| formula | symmetry | case | measured | functional | remark | result |
|---|---|---|---|---|---|---|
| GeBi2Te4 | R-3m, No. 166 | under uniaxial strain of -3.6% in the [1-100] direction | unstrained GeBi2Te4 (R-3m): volume = 29.61 Å³/atom (diffraction) | rVV10 | - | average volume per atom 33.5 Å³/atom |
| InAl4P5 | R3m, No. 160 | 3 GPa | - | DFT (PBEsol) | - | computed lowest direct band-gap energy E_dir 2.033 eV |
| Si3Ge3N8 | R-3m, No. 166 | - | - | WC | doubtful: it includes the strain energy of another functional's geometry | formation energy per atom -0.60 eV atom⁻¹ |
| Ruddlesden-Popper Sr2TiO4 | I4/mmm | +0.75% shear strain between [001] and [110] | - | DFT (PBEsol) | - | strain energy Es 0.166 meV/atom; shearing stress 0.523 GPa |
| Na2CdSnS4 | I-4, No. 82 | - | - | HSE06 hybrid DFT | - | computed band-gap energy 3.01 eV |
| AgPdIn2Bi2 | F222, No. 22 | - | - | PET-MAD-S 1.6 (machine-learned potential) | - | bulk modulus 62 GPa |
| CaAgTeI | R-3m | - | - | HSE06+D3 | - | average volume per atom 32.9 Å³/atom |
| Ti6InGaN2 | Fm-3m, No. 225 | - | - | vdW-DF3-opt1 | - | DOS within ~0.4 eV of EF 1.092 states/eV per atom; highest Γ-point phonon frequency of the simulation cell 632.1 cm⁻¹ |
| SnHfO3 | R3m, No. 160 | (0001) plane strained biaxially by -4.5% | - | HSE06 hybrid DFT | - | computed band-gap energy 3.67 eV |
| B2 YIr | Pm-3m | - | - | DFT-LDA | - | DOS within ~0.4 eV of EF 0.424 states/eV per atom |
| ScBa2TaO6 | Amm2 | - | - | r2SCAN meta-GGA | - | bulk modulus 135 GPa |
| A-type lanthana | - | under uniaxial strain of +0.75% in the [1-100] direction | unstrained La2O3 (P-3m1): highest zone-centre phonon = 408 cm⁻¹ (single crystal, Raman spectroscopy) | r2SCAN meta-GGA | without LO-TO splitting | top zone-centre optical mode 441 cm⁻¹ |
| SrLaCo | Cmcm | - | - | DFT-LDA | - | average volume per atom 28.0 Å³/atom |
| Sr2Zn4AlGaGe2 | Amm2, No. 38 | - | - | r²SCAN+SOC | - | formation energy per atom -0.42 eV atom⁻¹ |
| hafnium titanate | I4_1/amd, No. 141 | - | - | r²SCANh | - | computed lowest direct band-gap energy E_dir 4.952 eV |
| K4Na2AsSb | P-6m2, No. 187 | - | - | DFT (PBEsol) | doubtful: the gap is so narrow that the bands may be inverted | mh* (harmonic average over directions) 0.600 m₀ |
| Pb3Sn3SeS5 | Cm | +1.5% biaxial strain in the (100) plane, other dimensions held | - | HSE06 hybrid DFT | - | computed lowest direct band-gap energy E_dir 1.485 eV; strain energy Es 2.541 meV/atom; average in-plane stress (tensile positive) 0.925 GPa |
| Ta3Te | Pm-3n, No. 223 | - | - | DFT (PBEsol) | - | Poisson's ratio (Hill) 0.297; vL (polycrystal) 4.538 km s⁻¹; aggregate shear-wave velocity VS 2.437 km s⁻¹; Debye temperature from elastic constants 308.9 K |
| Mg2IrCu3 | R-3m, No. 166 | - | - | LAK | - | average volume per atom 15.0 Å³/atom |
| RbScGeCl6 | P312, No. 149 | (10-10) plane strained biaxially by -0.75% | - | HSE06 hybrid DFT | - | average volume per atom 31.9 Å³/atom |
| Ir8PdPt | P4/m, No. 83 | - | - | optB88-vdW | - | computed band-gap energy 0.00 eV |
| Ag3Cd | Pm-3m | on the lattice of Ag3In | - | DFT (PBEsol) | without LO-TO splitting | top zone-centre optical mode 153 cm⁻¹ |
| La3GeS2 | P-3m1, No. 164 | - | - | r²SCAN+D3(BJ)-ATM+SOC | - | DOS within ~0.2 eV of EF 0.383 states/eV per atom |
| KNa3S2 | P-4m2, No. 115 | - | - | HSE06 hybrid DFT | doubtful: it includes the strain energy of another functional's geometry | formation energy per atom -1.11 eV atom⁻¹ |
| tellurium dioxide | P2_12_12_1, No. 19 | - | volume = 15.23 Å³/atom (diffraction) | DFT-LDA | - | average volume per atom 13.9 Å³/atom |
| NiAs-type SnCu | - | (0001) plane strained biaxially by +1% | unstrained SnCu (P63/mmc): volume = 19.33 Å³/atom (diffraction) | r²SCAN+SOC | - | average volume per atom 18.8 Å³/atom |
| TiCr5 | C2/m | -0.8% biaxial strain in the (010) plane | - | DFT-LDA | - | DOS within ~0.2 eV of EF 0.665 states/eV per atom |
| Mg2InHf3Ir6 | Immm | - | - | r2SCAN meta-GGA | - | lowest zone-centre optic mode frequency (negative when imaginary) 90.42 cm⁻¹ |
| C2BiO3 | C2/m | - | - | r²SCAN+D3(BJ) | doubtful | effective mass of electrons 1.88 m₀ |
| La4SiSeS2 | P2/m, No. 10 | - | - | AM05 | - | DOS within ~0.2 eV of EF 0.429 states/eV per atom |
| rubidium niobate | R3m, No. 160 | - | RbNbO3 (P-1): volume = 17.27 Å³/atom (diffraction) | MACE-MPA-0 (machine-learned potential) | - | average volume per atom 14.4 Å³/atom |
| Be2Zn2TeSe3 | Pm, No. 6 | (100) plane strained biaxially by -2% | - | optB88-vdW | - | strain energy Es 7.648 meV/atom; average in-plane stress (tensile positive) -2.917 GPa |